We ran AM05 on Cu3Au-type Pt3Zn (remark: without LO-TO splitting) and found that its highest-frequency Γ mode without LO–TO splitting is 206 cm⁻¹.
We ran GFN1-xTB (tight binding) on Si2CGe (Cm, monoclinic) (under biaxial strain of -2% in the (001) plane) and found that its mean density of states in a window of roughly ±0.4 eV centred on EF is 0.091 states/eV per atom.
We ran PW91 on willemite-II Si3N4 (pressure: 16 GPa) (remark: without LO-TO splitting) and found that its highest-frequency Γ mode without LO–TO splitting is 978 cm⁻¹. Measurements on Si3N4 (beta, P63/m) at ambient pressure find a highest zone-centre phonon of 1045 cm⁻¹ (ceramic, 300 K, micro-Raman).
When SiO2 (P6_222, hexagonal) (pressure: 2.5 GPa) is calculated with HSE, the theoretical band gap is 7.34 eV. Experimentally, SiO2 (quartz, P3121) at ambient pressure has a band gap of 9.0 eV (approximate).
We ran GGA-PBE on FeNiO3 (R-3, rhombohedral) (under biaxial strain of -1% in the (10-10) plane) and found that its unit-cell edge length c is 13.27 Å, its density is 5.968 g/cm3, its mean nearest-neighbour (NN) spacing is 1.883 Å, its shortest Fe nearest-neighbour distance is 1.863 Å, its distance from Fe to its farthest first-shell neighbor is 1.933 Å and its strain perpendicular to the (10-10) plane is 0.878 %.
When CdHg2S3 (Imm2, orthorhombic) is calculated with GGA-PBE (remark: doubtful: the gap is so narrow that the bands may be crossed or inverted), the theoretical band gap is 0.10 eV.
We ran GGA-PBE on FeAg3 (Pm-3m) (on the lattice of AlAg3) and found that its mean nearest-neighbour (NN) spacing is 2.894 Å and its mean bond length between the Fe site and its 12 nearest neighbours is 2.894 Å.
We ran LDA on FeNi2 (Fd-3m) and found that its total magnetic moment per atom is 1.27 μB per atom. When FeNi2 (alloy, Fm-3m) is measured, the saturation moment per atom is 1.444 μB (2 K, SQUID).
When Pd3Ni3Cd2N2 (P4mm, tetragonal) is calculated with AM05, the theoretical band gap is 0.00 eV.
When MgZnAsF (P3m1, trigonal) is calculated with PBE+D3(BJ)-ATM, the formation enthalpy is -1.07 eV atom⁻¹.
When Hf2TiCrN4 (P2/m) is calculated with MACE-MPA-0 (machine-learned potential), the lowest zone-center optical phonon frequency (negative if imaginary) is 78.11 cm⁻¹.
When LiTl2VF6 (C2/c, monoclinic) is calculated with PBE+U, the lattice parameter along the a axis is 9.918 Å, the cell parameter along the b axis is 6.460 Å, the unit-cell edge length c is 9.919 Å and the β angle of the conventional unit cell is 103.0 °.
We ran GGA-PBE on Pb2TeS (R-3m) and found that its lowest zone-center optical phonon frequency (negative if imaginary) is 19.02 cm⁻¹.
When W3Mo5N8 (C2/m, monoclinic) is calculated with r²SCAN (remark: doubtful: the cells may differ in a second way, such as a distortion that only some of them made, so their differences needn't come from the stated change), the cell volume per atom is 10.0 Å³ per atom.
We ran GFN1-xTB (tight binding) on cubic TiS2 (ε_biax = +2.25% in the (001) plane, all other strains zero) and found that its lowest zone-center optical phonon frequency (negative if imaginary) is -43.24 cm⁻¹.
When Pb2TiSnO6 (Pmm2) (-0.75% biaxial strain in the (100) plane) is calculated with revPBE, the hole eff. mass (directional harmonic avg.) is 0.597 m_e.
We ran GGA-PBEsol on 4H-SiC (under biaxial strain of -2.4% in the (0001) plane) and found that its lattice parameter along the a axis is 3.008 Å, its unit-cell edge length c is 10.13 Å, its density is 3.355 g/cm3, its mean nearest-neighbour (NN) spacing is 1.853 Å, its shortest Si nearest-neighbour distance is 1.853 Å and its distance from Si to its farthest first-shell neighbor is 1.888 Å. In experiments on unstrained SiC (4H, P63mc), a = 3.073, c = 10.05 Å and the density is 3.211 g/cm³.
We ran vdW-DF-cx on Ge3Ga2Te6 (R3m) (+1% biaxial strain in the (0001) plane) and found that its cell volume per atom is 27.8 Å³ per atom.
When LaBiIn2O6 (P-3m1) (-0.8% biaxial strain in the (0001) plane) is calculated with GGA-PBEsol, the theoretical min. direct gap is 2.399 eV.
We ran PBE+D3(BJ) on WSSe (P-6m2) (+2% biaxial strain in the (0001) plane) and found that its strain perpendicular to the (0001) plane is -0.682 %.
We ran PBE0@PBE on a sheet of Sb2O3 and found that its ionization potential is 6.81 eV.
When Au3CuSn4 (P2/m) (+3% uniaxial strain along [001], other dimensions held) is calculated with GGA-PBEsol, the mean density of states in a window of roughly ±0.2 eV centred on EF is 0.343 states/eV per atom, the E_strained − E_unstrained is 5.884 meV/atom and the uniaxial stress (+ tensile, − compressive) is 3.061 GPa.
When NaLaVO4 (P4/nmm) is calculated with r²SCAN, the largest single-site spin moment (m_max) is 0.940 Bohr magnetons.
When BiSbS3 (R3m) is calculated with PBE+D3(BJ), the formation enthalpy is -0.41 eV atom⁻¹.